Simulation summary

When TiHfRu2N2 [P4mm] is calculated with PET-OMat-S (machine-learned potential) (remark: without LO-TO splitting), the maximum zone-center phonon frequency (no LO-TO splitting) is 541 cm^-1.
We ran SevenNet-0 (machine-learned potential) on Bi2 Ni3 Sn2 [Cm, No. 8] (remark: without LO-TO splitting) and found that its maximum zone-center phonon frequency (no LO-TO splitting) is 180 cm^-1.
We ran DFT-LDA on α-SnO [P4/nmm, No. 129] (remark: without LO-TO splitting) and found that its maximum zone-center phonon frequency (no LO-TO splitting) is 469 cm^-1.
When Hf1 S3 Se1 Zr1 [P3m1, No. 156] (+2.4% biaxial strain in the (0001) plane) is calculated with MACE-MPA-0+D3(BJ) (machine-learned potential) (remark: without LO-TO splitting), the maximum zone-center phonon frequency (no LO-TO splitting) is 308 cm^-1.
We ran SevenNet-0 (machine-learned potential) on CoBi2SnO6 [R3] (remark: without LO-TO splitting) and found that its maximum zone-center phonon frequency (no LO-TO splitting) is 594 cm^-1.
We ran SevenNet-0 (machine-learned potential) on Br1 P1 Zn2 [P-6m2, No. 187] (remark: without LO-TO splitting) and found that its maximum zone-center phonon frequency (no LO-TO splitting) is 214 cm^-1.
We ran DFT (PBEsol) on C2 Cr1 Ti1 [R-3m, No. 166] (-3.6% uniaxial strain along [0001], other dimensions held) (remark: without LO-TO splitting) and found that its maximum zone-center phonon frequency (no LO-TO splitting) is 761 cm^-1.
When SnZnO2 [P21/m] is calculated with PBE+D3(BJ) (remark: without LO-TO splitting), the maximum zone-center phonon frequency (no LO-TO splitting) is 567 cm^-1.
When Co3 Ge1 Ir1 Si3 [R3, No. 146] is calculated with SevenNet-l3i5 (machine-learned potential) (remark: without LO-TO splitting), the maximum zone-center phonon frequency (no LO-TO splitting) is 401 cm^-1.
When Cu3 O4 Zn1 [Cmmm, No. 65] is calculated with MACE-MPA-0 (machine-learned potential) (remark: without LO-TO splitting), the maximum zone-center phonon frequency (no LO-TO splitting) is 462 cm^-1.
We ran DFT (PBEsol) on O2 Ti1 [Fd-3m, No. 227] (+1.2% biaxial strain in the (001) plane) (remark: without LO-TO splitting) and found that its maximum zone-center phonon frequency (no LO-TO splitting) is 982 cm^-1. Experimentally, unstrained O2 Ti1 (P42/mnm) has a highest zone-centre phonon of 828 cm⁻¹ (300 K, polarised Raman).
When ordered AlP₀.₆Sb₀.₄ [R3m, No. 160] is calculated with PET-MAD-S 1.6 (machine-learned potential) (remark: without LO-TO splitting), the maximum zone-center phonon frequency (no LO-TO splitting) is 438 cm^-1.
We ran PET-OMAD-S (machine-learned potential) on a two-dimensional (2D) nanosheet of O1 Te1 W1 (remark: without LO-TO splitting) and found that its maximum zone-center phonon frequency (no LO-TO splitting) is 571 cm^-1.
We ran PET-OMAD-S (machine-learned potential) on B1 N2 Sc1 [P4/mmm, No. 123] (remark: without LO-TO splitting) and found that its maximum zone-center phonon frequency (no LO-TO splitting) is 745 cm^-1.
We ran PET-OMat-S (machine-learned potential) on O2 Pb1 Se1 Zr1 [P4/mmm, No. 123] (at 2.5 GPa) (remark: without LO-TO splitting) and found that its maximum zone-center phonon frequency (no LO-TO splitting) is 405 cm^-1.
When α-Si3N4 [P31c] is calculated with DFT (PBEsol) (remark: without LO-TO splitting), the maximum zone-center phonon frequency (no LO-TO splitting) is 1013 cm^-1. Experimentally, Si3N4 (P31c) has a highest zone-centre phonon of 1034 cm⁻¹ (powder, Raman spectroscopy at room temperature).
When wurtzite GaN [P6₃mc, No. 186] (+3.6% biaxial strain in the (0001) plane) is calculated with GFN1-xTB (tight binding) (remark: without LO-TO splitting), the maximum zone-center phonon frequency (no LO-TO splitting) is 450 cm^-1. Experimentally, unstrained GaN (P63mc) has a highest zone-centre phonon of 692 cm⁻¹ (300 K, inelastic x-ray scattering).
When double perovskite Na₂LiAlH₆ (+2% uniaxial strain along [110], other dimensions held) is calculated with DFT (PBEsol) (remark: without LO-TO splitting), the maximum zone-center phonon frequency (no LO-TO splitting) is 1626 cm^-1.
When SnSi3C2Ge2 [Pmm2] is calculated with PET-MAD-S 1.6 (machine-learned potential) (remark: doubtful: it relaxed to a cell whose proportions differ from the given one's by over 8%; without LO-TO splitting), the maximum zone-center phonon frequency (no LO-TO splitting) is 694 cm^-1.
We ran DFT-LDA on hexagonal close-packed Os (remark: without LO-TO splitting) and found that its maximum zone-center phonon frequency (no LO-TO splitting) is 229 cm^-1.
We ran MACE-MPA-0+D3(BJ) (machine-learned potential) on LaYAl2O6 [P4/mmm] (remark: without LO-TO splitting) and found that its maximum zone-center phonon frequency (no LO-TO splitting) is 765 cm^-1.
When Y4As2Se3 [P-6m2] is calculated with DFT (PBE) (remark: without LO-TO splitting), the maximum zone-center phonon frequency (no LO-TO splitting) is 236 cm^-1.
We ran DFT-LDA on ordered Mg₀.₅Zn₀.₅Te [P-4m2, No. 115] (remark: doubtful; without LO-TO splitting) and found that its maximum zone-center phonon frequency (no LO-TO splitting) is 300 cm^-1.
We ran DFT (PBEsol) on Br1 Cl1 I2 In4 [Cm, No. 8] (at 1 GPa) (remark: without LO-TO splitting) and found that its maximum zone-center phonon frequency (no LO-TO splitting) is 119 cm^-1.
We ran DFT (PBEsol) on wurtzite ZnS [P63mc] (+1.5% biaxial strain in the (10-10) plane, other dimensions held) (remark: without LO-TO splitting) and found that its maximum zone-center phonon frequency (no LO-TO splitting) is 321 cm^-1. Measurements on unstrained ZnS (F-43m) find a highest zone-centre phonon of 277 cm⁻¹ (Raman scattering at room temperature).
We ran MACE-MPA-0 (machine-learned potential) on Mg6 S2 Se3 Te1 [P3m1, No. 156] (remark: without LO-TO splitting) and found that its maximum zone-center phonon frequency (no LO-TO splitting) is 359 cm^-1.
We ran DFT-LDA on Al1 Nb1 Ru2 [P4/mmm, No. 123] (remark: without LO-TO splitting) and found that its maximum zone-center phonon frequency (no LO-TO splitting) is 377 cm^-1.
We ran PET-OMat-S+D3(BJ) (machine-learned potential) on Pt1 S4 Sn1 [P2/m, No. 10] (remark: without LO-TO splitting) and found that its maximum zone-center phonon frequency (no LO-TO splitting) is 337 cm^-1.
We ran PET-MAD-S 1.6 (machine-learned potential) on C1 Si3 Ti4 [Fmmm, No. 69] (remark: without LO-TO splitting) and found that its maximum zone-center phonon frequency (no LO-TO splitting) is 458 cm^-1.
When scheelite-type BaMoO4 [I41/a] is calculated with DFT (PBEsol) (remark: without LO-TO splitting), the maximum zone-center phonon frequency (no LO-TO splitting) is 886 cm^-1. In the lab, it shows a highest zone-centre phonon of 892 cm⁻¹ (spontaneous Raman).
We ran DFT (PBEsol) on B2 WMo [Pm-3m] (remark: without LO-TO splitting) and found that its maximum zone-center phonon frequency (no LO-TO splitting) is 189 cm^-1.
We ran DFT (PBEsol) on Mg3Zn2S5 [I4/mmm] (remark: without LO-TO splitting) and found that its maximum zone-center phonon frequency (no LO-TO splitting) is 327 cm^-1.